Formula	Symmetry	lab value	Theory	Remark	Mean atomic volume [Å^3/atom]
Zr2InAl	P4/mmm	-	PET-OMAD-S (machine-learned potential)	-	20.0
Mg2PtS4	Imma	-	r2SCAN	-	19.9
Tl2Te	P-3m1	Tl2Te (C2/c): volume 32.68 Å³/atom (293 K, diffraction)	r2SCAN	-	36.4
ZrTiFe4Zn40	F-43m	-	WC	-	13.7
Sr2LuBiO6	P21/c	-	r2SCAN	-	14.5
TaNb2Si2	P4/mbm	-	r2SCAN	-	15.8
LaO	I-43m	-	PBEsol	-	25.3
LiCu2AgCl4	I-4	-	r2SCAN	-	21.1
CdCl2	Fdd2	CdCl2 (R-3m): volume 24.94 Å³/atom (diffraction)	HSE06	doubtful: it relaxed to a cell whose proportions differ from the given one's by over 8%	36.1
Bi3Sb2Te2	C2/m	-	SevenNet-0 (machine-learned potential)	-	36.3
Mg3Zn2CdS3Se3	Cm	-	PET-OMAD-S (machine-learned potential)	-	23.4
Mg2Ge	P-62m	-	r2SCAN	-	19.9
Mn2Fe2Co	R-3m	-	PBEsol	-	10.1
AlN	P42/mnm	AlN (P63mc): volume 10.43 Å³/atom (diffraction)	vdW-DF-cx	-	11.0
CaMgAu5	I-4m2	-	r2SCAN	-	19.4
PbGe5SSe5	Pm	-	SCAN+rVV10	-	23.4
Sr5CaZn4	P4/mmm	-	PBEsol	-	31.3
Y6Zn3SiGe2	C2/m	-	vdW-DF3-opt1	-	21.4
ZrAg2Sn	Fm-3m	-	r2SCAN	-	19.7
Cu4Hg2SiGeS4Se4	P1	-	PBEsol	-	20.9
Ni5Cu	P4/mmm	-	MEAM (force field)	-	11.1
GeSb2Te4	Pbam	-	r²SCAN+rVV10	-	33.4
Au6InSn3	Cmc21	-	r2SCAN	-	21.4
In3Au2P5	C2/m	-	r2SCAN	-	19.4
SrCuZn2Ga	Imm2	-	PET-MAD-S 1.6 (machine-learned potential)	-	19.3
PtOF2	Pca21	-	r²SCAN+D3(BJ)	-	11.4
Y3AgZn2	P4/mmm	-	r²SCAN+rVV10	-	22.7
ScAuAg	P4/nmm	-	PBEsol	-	18.0
MgCd3Ta4Cu16	P-43m	-	PET-OMAD-S (machine-learned potential)	-	13.4
La3Pt2NiZnSn2	Amm2	-	r²SCAN+rVV10	-	22.3
Cu4ICl3	P-43m	-	PBEsol	-	20.2
CsRbBr2F2	I4mm	-	PBEsol	-	28.2